{"formula": "orthorhombic F", "sg": "Fmmm", "case": "at a pressure of 4 GPa", "xc": "HSE06+D3", "calculated E_g^dir [eV]": 5.423}
{"formula": "monoclinic ordered InP₀.₆As₀.₄", "sg": "C2", "xc": "PBEsol", "calculated E_g^dir [eV]": 0.172, "measured": "InP0.6As0.4 (alloy, F-43m): band gap 0.93 eV (film, 4 K, photoluminescence)"}
{"formula": "rhombohedral ordered GaTe₀.₅S₀.₅", "sg": "R3m", "case": "[11̄00] axis strained uniaxially by -2%", "xc": "GW (G₀W₀@r2SCAN)", "calculated E_g^dir [eV]": 1.633}
{"formula": "orthorhombic CH₄N₂Te", "sg": "Pnma", "xc": "HSE06+D3", "calculated E_g^dir [eV]": 3.723}